compound & space group & method & result & measured \\
\hline
2H delafossite copper aluminum dioxide & - & PET-MAD-S 1.6 (machine-learned potential) & volume 9.9 Å³/atom & volume 9.99 Å³/atom (diffraction) \\
Sb$_{4}$Ti & Ibam, No. 72 & DFT (r2SCAN) & calculated band gap 0.00 eV & - \\
PtSi$_{2}$Ta$_{2}$ & Immm, No. 71 & OFR2 & density of states within about 0.2 eV of the Fermi level 0.303 states/eV per atom & - \\
In$_{2}$Rh & I4/mcm, No. 140 & DFT-LDA & density of states within about 0.4 eV of the Fermi level 0.515 states/eV per atom & - \\